Crystal	Space group	Case	Method	Remark	Result	experimental value
intermediate in the aqueous cleavage of the Si-C bond of Si(OH)2F-CH3 (a cluster model of a low-k organosilicate) by OH⁻	-	3 further explicit waters, etchant at 1 mol/L, associative path; at this point: adduct	B3LYP-D4/C-PCM	-	length of the Si–C bond to the leaving group 1.880 angstrom	-
a-InGaZnO (In:Ga:Zn = 2:1:1)	-	O atom (bonded to 2 In and 1 Ga; 3.40 Å from the defect) at an O vacancy holding one H (charge +1; as H on metal; the missing O was bonded to 2 In and 1 Ga; nearest metals In at 2.1 Å, In at 2.1 Å, Ga at 2.8 Å, Zn at 3.7 Å and Ga at 3.9 Å)	r²SCAN	not checked against measurements; a learned potential made the glass; includes a lasting rearrangement of the glass; without the cell's charged background, about 0.2 eV higher per unit of positive charge; with the core hole its sign may differ	initial-state O 1s core-level binding energy shift relative to the O average in the defect-free film -0.06 eV; initial-state O 1s core-level binding energy shift relative to the same atom in the defect-free structure -0.14 eV	-
PbMgLi$_2$	Fm$\bar{3}$m	-	GGA-PBEsol	-	a-axis lattice constant 6.739 angstrom	a = 6.822 Å (diffraction)
methylated a-SiO$_2$ (SiOCH model) with 2.8 Si-CH$_3$ and 1.4 OH per nm²	-	reaction O-H* + Ru(cymene)(chd) → O-Ru(chd)(cymene·H)* (Ru(cymene)(chd) = (1,3-cyclohexadiene)(p-cymene)ruthenium) at a full inhibitor layer of bis(dimethylamino)dimethylsilane (bound by SiMe2(NMe2)2 + H* → SiC4H12N* + C2H7N; 0.7 per nm²), 1.45 nm² supercell	r2SCAN+rVV10	not checked against measurements; an unconfirmed saddle; one patch of a glass that a learned potential made; the slab may have a lower form	ΔE$_{TS}$ (vs. separated reactants) 0.97 eV; barrier height measured from the adsorbed state 1.81 eV; inhibitor-induced shift in transition-state energy (inhibited minus uninhibited surface, each at its best site) 0.25 eV	-
gaseous SiCl(NMe2)	-	name: chloro(dimethylamido)silicon	ωB97M-V//ωB97X-D3(BJ)	-	Si 3p character of the added electron's orbital in the geometry-optimised anion 90 %; Cl 3p character of the added electron's orbital in the geometry-optimised anion 6 %; rms radius of the added electron's orbital at the anion equilibrium geometry 2.0 angstrom	-
gas-phase reaction BiI3 + H2O → BiI2(OH) + HI	-	-	CCSD(T)//ωB97M-V	not checked against measurements; the saddle lies below the separated products; the barrier from the reactants' complex may be much higher	single-step enthalpy of the transition state relative to separated reactants at 298 K 80.3 kJ mol⁻¹	-
polar orthorhombic HfO$_2$ whose cation sites are 12.5% Al and 6.25% Ge, with 3.12% of the O sites vacant to compensate	-	unstressed, one Hf$_{26}$Al$_4$Ge$_2$O$_{62}$ SQS, uniform polarization inversion, polar → tetragonal → reversed polar	r2SCAN+rVV10	not checked against measurements; the polar phase is strongly distorted; the tetragonal structure is distorted	ferroelectric switching energy barrier 41.7 meV per formula unit; energy difference between the reversed and initial states at fixed dopant positions 23.7 meV per formula unit; spontaneous polarisation along c, taken as half the switched charge 32.3 μC/cm2	-
aqueous cleavage of the Ge-S bond of Ge(OH)3-SGeH3 (a cluster model of sulfur-passivated germanium) by water	-	pure water, 3 explicit water molecules added, associative alternative to the lowest pathway identified	PBE0-D3(BJ)/SMD//B3LYP-D4	this method missed its lab check	ΔG‡(25 °C, largest rise from reactants or any earlier minimum) 82.3 kJ mol⁻¹	-
fluorite-type CoSi2	Fm-3m	Co on Si's site	GGA-PBEsol	not checked against measurements	V$_{rel}$ -0.9 Å^3; total magnetization change on defect formation 1.3 Bohr magnetons; slope of the defect formation energy versus biaxial strain in the (001) plane (tensile positive) 8 meV/%; dE_f/dε (uniaxial stress ∥ [100], tensile ε > 0) 3 meV/%	-
Si(100)-(2×1):H with one H bonded to each Si of every dimer	-	band of the rock of CH3 bonded to N (the highest in wavenumber of 3 such; 2 modes per cell) at the reacting site after the step Si-H* + HfCp(NMe2)3 → Si-Hf(C5H5)(NMe2)2* + HNMe2, cell area 1.2 nm²	GGA-PBEsol	not checked against measurements; the product may have lower forms	integrated IR absorption intensity per cell, polarised along the surface normal 7.4 km/mol	-
bare C54 TiSi$_2$(001) surface	-	MoO2Cl2 adsorbed on a full inhibitor layer of butanethiol (bound by BuSH → C4H9S* + H*; 5.1 per nm²), less one molecule per cell,, surface cell area 1.57 nm², p = 10 Pa	transition-state theory on rev-vdW-DF2//r2SCAN+rVV10	not checked against measurements; the slab has a lower form; with estimated vibrations	base-10 logarithm of the equilibrium fractional coverage of the intact adsorbate at 400 °C, without reactions -1.6	-
Ge(C$_2$O$_4$)(OH)$_2$(H$_2$O)$_2$ + C$_2$H$_2$O$_4$ = Ge(C$_2$O$_4$)$_2$(H$_2$O)$_2$ + 2 H$_2$O (aqueous)	-	ligand, in any protonation state: oxalate	ωB97M-V/SMD//B3LYP-D4 with no outer waters	not checked against measurements, and ωB97M-V/SMD's mean absolute error on binding constants is 8.1 log units	log10 equilibrium constant (25 °C) 3.2; ΔG°_rxn(25 °C) -18.2 kJ mol⁻¹	-
transformation of H$_2$O plus Ge(GeH$_3$)$_4$ into GeH$_4$ plus Ge(OH)(GeH$_3$)$_3$ under aqueous conditions	-	1 mol dm⁻³ in pure water, undissociated forms, no explicit solvent	r2SCAN-D4/SMD//B3LYP-D4	checked against only a few measurements	free energy of reaction ΔG$_r$ (T = 25 °C) 22.4 kJ mol⁻¹	-
H-terminated Ge(110) except at the reaction site	-	reaction H2Se(g) → SeH* + H* (dissociative adsorption) at two bonded surface atoms (bare Ge and bare Ge), 1.36 nm² surface cell	r2SCAN+rVV10	this method missed its lab check on barriers	ΔE‡ (from the adsorbed state) 0.21 eV; relative energy of the transition state (zero = separated reactants) -0.52 eV; ΔE‡_rev 1.53 eV	-
gaseous ReCl4	-	name: rhenium tetrachloride	CCSD(T)//ωB97X-D3(BJ)	not checked against measurements	IP_vert 8.76 eV; IE_ad 8.28 eV; VEA 2.62 eV; AEA 3.67 eV; vertical detachment energy of the anion 4.47 eV	-
CH$_3$N* on Al/Sc-terminated Al$_3$Sc(111)	-	-	r2SCAN+rVV10//rev-vdW-DF2	the same calculation in rev-vdW-DF2 missed its lab check	ΔE$_{form}$ with CH$_4$, NH$_3$ and H$_2$ gases as the energy reference -0.22 eV	-
AlH(CH3) adsorbed on Al/Ni-terminated NiAl(110) precovered with 12.8 Al per nm²	-	0.94 nm² cell	r2SCAN+rVV10//rev-vdW-DF2	the same calculation in rev-vdW-DF2 missed its lab check on clean surfaces; an adsorbed state may be short-lived	formation energy with respect to solid Al and gas-phase CH$_4$ 0.26 eV; ΔΔE_ads vs. clean surface (positive = weaker binding) 0.93 eV	-
[Hg(C$_2$H$_3$N$_3$)(H$_2$O)$_5$]²⁺(aq)	-	octahedral, singlet, ligand bound by 1 ring N, protonated at ring N; ligand, in any protonation state: 1,2,4-triazole	B3LYP-D4/C-PCM with no outer waters	-	oxygen–hydrogen bond length for the most positive hydrogen 0.973 angstrom; zero-point energy correction 474.7 kJ mol⁻¹; ligancy of Hg 6	-
C	Fd$\bar{3}$m	Mg$_\text{C}$, charge +1, spin 3/2, about Td symmetry, nucleus: C with 3 C at 1.49 Å and 1 Mg at 1.87 Å, with the most spin, mean of 4 alike	r2SCAN on HSE06 geometries	-	integrated spin magnetization in the atom's Voronoi volume 0.432 electrons	-
gas-phase reaction RhCl(cod) + SiH4 → RhH(cod) + SiH3Cl	-	cod: 1,5-cyclooctadiene	CCSD(T)//PBE0-D3(BJ)	not checked against measurements	enthalpy change of the reaction at 298 K 55.6 kJ mol⁻¹	-
R3m InGaZnO$_4$ with Nb substituted for 6.25% of the Zn atoms (7.7×10²⁰ cm⁻³)	-	Ga and Zn on separate crystal planes, periodically arranged neutral dopants, cell fixed to the undoped r2SCAN one, spin-orbit interaction omitted	LAK on r2SCAN geometries	not checked against measurements; one dopant per cell can't show mixed charge states; dopant states pin the Fermi level, so the carrier count is an estimate	free-electron count per dopant 1.39	-
gas-phase dissociation GaMe(OSiH3) → Ga(OSiH3) + CH3	-	-	B2GP-PLYP-D3(BJ)//ωB97X-D3(BJ)	not checked against measurements	bond strength (BDE, 0 K) 0.75 eV	-
gas-phase dissociative ionization e⁻ + Me2NNH2 → CH3N(CH2)NH2⁺ + H + 2 e⁻	-	parent molecule: 1,1-dimethylhydrazine	ωB97M-V//ωB97X-D3(BJ)	-	E$_{th}$ (thermochemical, 0 K) 9.51 eV	-
gaseous HOPO2OH	-	-	ωB97M-V//ωB97X-D3(BJ)	not checked against measurements	IE_ad 10.57 eV	-